Computed values

Task: estimate the PET-OMat-S (machine-learned potential) result for TaAl2 (Fm-3m, no. 225) (remark: without LO-TO splitting).
Answer: top zone-centre optical mode 248 1/cm

Task: estimate the PET-OMat-S+D3(BJ) (machine-learned potential) result for ordered W0.5Mo0.5Se2 (P-6m2, no. 187) ((0001) in-plane biaxial strain of +1.5%) (remark: without LO-TO splitting).
Answer: top zone-centre optical mode 342 1/cm

Task: estimate the MACE-MPA-0 (machine-learned potential) result for Ba2CaTa3O9 (P4/mmm, no. 123) (remark: without LO-TO splitting).
Answer: top zone-centre optical mode 639 1/cm

Task: estimate the DFT-PBEsol result for Sc5AlN6 (C2/m) (remark: without LO-TO splitting).
Answer: top zone-centre optical mode 669 1/cm

Q: What does MACE-MPA-0 (machine-learned potential) give for Zr5CN4 (C2/m, no. 12) (remark: without LO-TO splitting)?
A: The top zone-centre optical mode is 523 1/cm.

Q: What does DFT-PBE give for SnGeSi6 (P-42m) (remark: without LO-TO splitting)?
A: The top zone-centre optical mode is 457 1/cm.

Experiment gives unstrained BaTiO3 (P4mm) a highest zone-centre phonon of 515 cm⁻¹ (single crystal, Raman).
Task: estimate the MACE-MPA-0+D3(BJ) (machine-learned potential) result for tetragonal perovskite BaTiO3 ((110) in-plane biaxial strain of +1%) (remark: without LO-TO splitting).
Answer: top zone-centre optical mode 534 1/cm

Q: What does rev-vdW-DF2 give for MoSnTe4 (P3m1) (remark: without LO-TO splitting)?
A: The top zone-centre optical mode is 214 1/cm.

Task: estimate the DFT-PBE result for Mg4Bi2BrCl (P2/m, no. 10) (remark: doubtful: the cells may differ in a second way, such as a distortion that only some of them made, so their differences needn't come from the stated change; without LO-TO splitting).
Answer: top zone-centre optical mode 328 1/cm

Task: estimate the EAM (force field) result for Fe2CoNi (R-3m) (remark: without LO-TO splitting).
Answer: top zone-centre optical mode 295 1/cm

Q: What does DFT (r2SCAN) give for CuPt-ordered Ga0.5In0.5As (remark: without LO-TO splitting)?
A: The top zone-centre optical mode is 253 1/cm.

In the lab, GaN (F-43m) shows a highest zone-centre phonon of 552 cm⁻¹.
Q: What does DFT (LDA) give for beta-GaN (remark: without LO-TO splitting)?
A: The top zone-centre optical mode is 553 1/cm.